Simulation summary

formula & space group & method & remark & result & expt. \\
\hline
Rb$_{2}$PrGdO$_{4}$ (rubidium praseodymium gadolinium oxide) & P$\bar{3}$m1, trigonal & r²SCAN shifted to the HSE06 gap & - & static index of refraction (electronic only) 1.86; ion-clamped dielectric constant 3.47; refractive index at a wavelength of 589 nm 1.90; optical anisotropy Δn in the long-wavelength limit 0.075; birefringence at 589 nm 0.082; Abbe no. 36 & - \\
C$_{12}$H$_{15}$N$_{3}$O$_{4}$ & P1, triclinic & r²SCAN+rVV10 & - & m$_{e}$* 18.00 m_0 & - \\
C$_{2}$H$_{6}$NaO$_{3}$PSe & P2$_{1}$/c, monoclinic & r²SCAN+rVV10 & - & hole DOS mass m$_{dh}$ 5.9 m_0; valence-band effective DOS at 300 K 3.6e+20 cm^-3; valence-band separation E$_{v1}$ − E$_{v2}$ 0.00 eV & - \\
SrZnPF & P4/nmm, tetragonal & DFT-r2SCAN & - & hole eff. mass (ab plane) 0.37 m_0 & - \\
C5H7Cl4N2Sb & P21/c & r²SCAN+rVV10 & - & V/N 13.9 A^3/atom & volume = 14.32 Å³/atom (200 K, diffraction) \\
C$_{14}$H$_{12}$F$_{2}$MgO$_{6}$ & P2$_{1}$/c, monoclinic & r²SCAN+rVV10 & - & m$_{e}$* 8.20 m_0 & - \\
Y-Mg compound Y$_{2}$Mg$_{7}$ & Cmcm, orthorhombic & DFT-r2SCAN & - & V/N 24.9 A^3/atom & - \\
NaFe$_{3}$O$_{5}$ (sodium iron oxide) & Pnnm, orthorhombic & r²SCAN+U shifted to the HSE06 gap & - & theoretical onset–gap separation (E$_{onset}$ − E$_{gap}$) 0.53 eV; E$_{onset}$ (direct absorption, α = 10/μm) 3.46 eV; 589 nm absorption coefficient due to k-conserving transitions 0.00 per μm; maximum theoretical PV efficiency for a 0.5-micrometer-thick absorber (direct absorption only) 5.5 % & - \\
YCoSn & Pnma & DFT-r2SCAN & - & zz component of the Sn electric-field-gradient tensor in its principal axis system 4.89 ×10²¹ V/m²; EFG asymmetry parameter η at the Sn site 0.78 & - \\
ZrPt6In & P4/mmm & DFT-r2SCAN & - & G 82.0 GPa; elastic modulus 219 GPa; Poisson's ratio 0.34; density 17.6 g/cc; bulk modulus (K) 226 GPa; universal anisotropy 0.39 & - \\
La$_{2}$MgSi$_{2}$ (lanthanum magnesium silicide) & P4/mbm, tetragonal & DFT-r2SCAN & metallic, and in good metals electrons carry most of the heat & bulk-to-shear modulus ratio 1.43; longitudinal acoustic velocity 5.19 km/s; transverse elastic wave velocity v$_{t}$ 3.12 km/s; average sound speed v$_{avg}$ 3.45 km/s; Debye temp. 349 K; minimal lattice thermal conductivity (k$_{min}$) 0.73 W m⁻¹ K⁻¹ & - \\
Ca$_{3}$SbP & C2/m, monoclinic & r²SCAN+rVV10 & - & hole effective mass along a* 0.40 m_0; m$_{h}$* along c 2.7 m_0; hole mass along the b-axis 4.0 m_0 & - \\
Zr-Ga-Bi compound Zr$_{6}$GaBi & Pm$\bar{3}$, cubic & DFT-r2SCAN & - & bare conduction-electron plasma energy E$_{p}$ 3.47 eV; lowest plasmon energy ħω_pl 16.38 eV; quasi-static Q$_{LSPR}$ (−ε$_{1}$/ε$_{2}$) at 633 nm 0.13; solar absorptance of an opaque sample 38 %; luminous transmittance T$_{lum}$ for a 10 nm thin film 23 %; interband ε$_{2}$ averaged over 800–2500 nm 47 & - \\
CmSeI & Pmmn, orthorhombic & r²SCAN+rVV10 & - & hole DOS mass m$_{dh}$ 1.3 m_0; valence-band effective DOS at 300 K 3.7e+19 cm^-3; energy offset ΔE to the next same-spin valence band 0.02 eV & - \\
NiAgZn6 & P4/mmm & DFT-r2SCAN & - & interband ε$_{2}$ at 0.5 eV 119; interband ε$_{2}$ at 0.75 eV 24; interband ε$_{2}$ at 1 eV 9.1; interband ε$_{2}$ at 1.25 eV 8.1; interband ε$_{2}$ at 1.5 eV 20; interband ε$_{2}$ at 2 eV 20 & - \\
BaSi$_{2}$ (barium disilicide) & P4$_{3}$32, cubic & DFT-HSE06 & - & theoretical energy gap 0.37 eV & BaSi2 (Pnma): band gap = 1.24 eV (diffuse reflectance) \\